Formula  Symmetry  Case  Functional  Result  experiment
orthorhombic CuCdAsO4  Cmcm, #63  -  r2SCAN  shear modulus 34 GPa; Young's modulus 93 GPa  -
tetragonal Cu2InAlSe4  I-4, #82  -  HSE06 with spin-orbit coupling where it matters, at 300 K  density-of-states mass of the holes in HSE06 1.25 mₑ  -
orthorhombic Ga2AlN3  Cmc21, #36  -  DD-r2SCANH with spin-orbit coupling  computed band gap 4.69 eV  Ga2AlN3 (alloy, P63mc): band gap 4.09 eV (film, photoluminescence peak)
orthorhombic Sc2TeS2  Immm, #71  -  r2SCAN+rVV10  electrons' least distance to the next band, among the states near their edge 0.42 eV; electron mass in the lightest direction 0.45 mₑ; electron mass in the heaviest direction 1.02 mₑ; distance from the electrons' edge to the other spin's 0.00 eV; electrons' distance to the next band at their edge 0.85 eV; holes' least distance to the next band, among the states near their edge 0.42 eV  -
cubic Hg3In  Pm-3m, #221  -  r2SCAN  density 11.52 g/cm³; energy above competing phases 11 meV/atom; cohesive energy 0.94 eV/atom; states at Fermi level 0.27 per eV per atom  -
trigonal Mn2In2Ge(101) surface  P-3m1, #164  -  r2SCAN  surface energy 0.81 J/m2  -
monoclinic K3GdBr6  C2, #5  -  r2SCAN+rVV10  energy of formation -2.02 eV/atom  -
tetragonal Pb2HfTiO6  I4mm, #107  -  HSE06  computed least direct gap 3.87 eV  -
BaPb3O4  P-62c  (21-30) surface  r2SCAN+rVV10  surface energy 0.59 J/m2  -
Zr7Ir2Te2  Imm2  no spin  r2SCAN  energy of formation -0.79 eV/atom  -
hexagonal ScGa2  P6/mmm, #191  -  r2SCAN  net moment 0.00 μB/atom  -
orthorhombic Ti3Co5  Cmmm, #65  -  r2SCAN  net moment 0.64 μB/atom  -
C11b FeAl2(001) surface  -  -  r2SCAN  surface energy 1.60 J/m2  -
Al2Se3  Cc  -  a learned potential, on slabs that it relaxed and DFT didn't  mean surface energy of the equilibrium shape, from slabs that a learned potential relaxed and DFT didn't 0.62 J/m²; share of the equilibrium shape on its main form of face, from slabs that a learned potential relaxed and DFT didn't 18 %; flatness of the equilibrium shape, from slabs that a learned potential relaxed and DFT didn't 1.03; elongation of the equilibrium shape, from slabs that a learned potential relaxed and DFT didn't 1.08; sphericity of the equilibrium shape, from slabs that a learned potential relaxed and DFT didn't 0.94  -
trigonal Zr8Ga4CN3  P-3m1, #164  neutral vacancy on the N sublattice  r2SCAN  change of the net moment by a vacancy 0.00 μB  -
hexagonal LaRu3B2  P6/mmm, #191  -  r2SCAN  energy of formation -0.44 eV/atom  -